DFT results

Au<sub>2</sub>Cu<sub>2</sub>SbSn in I4mm, tetragonal, (001) in-plane biaxial strain of +2%
functional: HSE06
density of states within about 0.2 eV of the Fermi energy: 0.235 states/eV per atom
average in-plane normal stress (+ tensile, − compressive): 2.111 GPa

ordered Mg<sub>0.25</sub>Zn<sub>0.75</sub>Te in R3m, rhombohedral
functional: HSE06
theoretical energy gap: 2.2 eV
experimental value: Mg0.25Zn0.75Te (alloy, F-43m): band gap = 2.4 eV (UV-vis-NIR transmittance)

HfPbSe<sub>3</sub> in P-1, triclinic
functional: optPBE-vdW
remark: doubtful: the gap is so narrow that the bands may be inverted
average electron effective mass: 0.31 m₀

Al<sub>2</sub>Ga<sub>2</sub>N<sub>3</sub>P in P3m1, trigonal
functional: HSE06
density of states within about 0.2 eV of the Fermi energy: 0.035 states/eV per atom